Calculated properties

According to r2SCAN+rVV10, MoSeTe [P-6m2] (+4.5% shear strain between [11-20] and [0001]) has a lowest optical phonon at the zone centre (negative if imaginary) of 19.76 cm⁻¹.
According to GGA-PBE, NbSiC2 [P63mc] has a volume of 12 Å³/atom.
At the Tersoff (force field) level, zinc(II) oxide (-0.75% uniaxial strain along [11-20]) shows a volume of 12 Å³/atom. When unstrained ZnO (P63mc) is measured, the volume is 11.80 Å³/atom (diffraction).
According to PET-MAD-S 1.6 (machine-learned potential), Cd4ZnSe5 [Imm2] has a volume of 27 Å³/atom.
At the GGA-PBEsol level, InGaO3 [R3c] shows a volume of 11 Å³/atom. As measured, InGaO3 (P63/mmc) has a volume of 11.42 Å³/atom (diffraction).
According to PBE+D3, Zn2Ge2AsP3 [C2] (at 4.5 GPa) has a calculated band gap of 1.1 eV.
At the GGA-PBEsol level, NiCu3 [Cmmm] (at 4.5 GPa) shows a volume of 11 Å³/atom.
According to PET-OMAD-S+D3(BJ) (machine-learned potential), CuPt-ordered GaAlAs2 (remark: without LO-TO splitting) has a highest zone-center phonon frequency of 364 cm-1.
At the GGA-PBEsol level, MgO [P42/mnm] shows a shear modulus (Hill average) of 37.15 GPa, a Young's modulus (Hill average) of 100.5 GPa, an elastic constant C11 of 126.2 GPa, an elastic constant C12 of 98.21 GPa and an elastic constant C13 of 98.59 GPa. Measurements on MgO (Fm-3m) find a shear modulus of 131 GPa and a Young's modulus of 310 GPa (ceramic, 298 K).
According to GGA-PBE, Fe3PbSn [R-3m] has a calculated band gap of 0.0 eV.
At the GGA-PBEsol level, Ag2AuSn [Pm] (on the lattice of Ag2CuSn) shows a mean distance to the nearest neighbour of 2.829 Å and a mean distance from the Au site to its 12 nearest neighbours of 2.880 Å.
According to HSE06@PBE, KYSn2O6 [Amm2] (started as Cm) has a calculated smallest direct gap of 3.983 eV.
At the GGA-PBEsol level, Ge2SnTiO6 [P4/mmm] (remark: doubtful) shows a hole mass (harmonic mean over directions) of 1.384 m_e.
At the PET-OMat-S (machine-learned potential) level, La2Mn3AuSi4 [P-4m2] (+1% biaxial strain in the (001) plane) shows an energy relative to the unstrained cell of 1.888 meV/atom and a mean in-plane stress, positive in tension of 1.662 GPa.
According to DFT-LDA, Cd3Hg2S2Te3 [Cm] (+1.5% biaxial strain in the (001) plane) has a lattice constant a of 23.04 Å, a lattice constant b of 4.422 Å, a lattice constant c of 5.987 Å, a density of 6.697 g/cm³, a mean distance to the nearest neighbour of 2.620 Å and a shortest distance from Hg to its first shell of neighbours of 2.543 Å.
According to PBE+U, Rb2Mn8O17 [C2/m] has a volume of 13 Å³/atom.